Task: estimate the HSE12 result for the (001) face of tetragonal Rh₃Ti₂ in I4/mmm, No. 139 (22.4 Å thick) (remark: doubtful: it includes the strain energy of another functional's geometry).
Answer: surface energy 1.66 J/m²

Task: estimate the MACE-MPA-0 (machine-learned potential) result for rhombohedral AlFe₃Ge in R3̄m, No. 166.
Answer: volume 13.3 Å³ per atom

Q: What does DFT (r2SCAN) give for the (100) face of ramsdellite titania in Pnma, No. 62 (14.1 Å thick)?
A: The mean distance to the nearest neighbour is 1.858 Å, the distance between the film's outermost nuclei is 13.65 Å and the shortest distance between two atoms is 1.828 Å.

Task: estimate the mBEEF result for trigonal Ca₂N₂Sr in P3̄m1, No. 164.
Answer: mean electron effective mass 0.29 electron masses

Q: What does DFT-LDA give for the (110) face of tetragonal GeHgSb₂ in I4̄2d, No. 122 (6.7 Å thick) (remark: doubtful)?
A: The work function is 4.83 eV.

Task: estimate the hybrid DFT (HSE06) result for the point defect Cu_Sn in tetragonal perovskite O₃SnTi (1 in every 8 substituted).
Answer: calculated widest gap near the Fermi level 2.014 eV, calculated gap between filled and empty levels 2.014 eV, net spin moment of the cell 1 μB and largest spin moment on one atom 0.708 μB
As measured, undoped O3SnTi (R-3) has a band gap of 1.82 eV (powder, diffuse reflectance).

Q: What does DFT (PBEsol) give for Ag substituting for Cu in La2CoCuC in P4/mmm (1 in 6)?
A: The density of states within about 0.4 eV of the Fermi level is 0.621 states/eV per atom.

Q: What does MS-PBEl give for the (11-20) surface of YbAl2Si2 in P-3m1 (4.1 Å film) (remark: 4f levels left out)?
A: The ionization potential is 4.51 eV.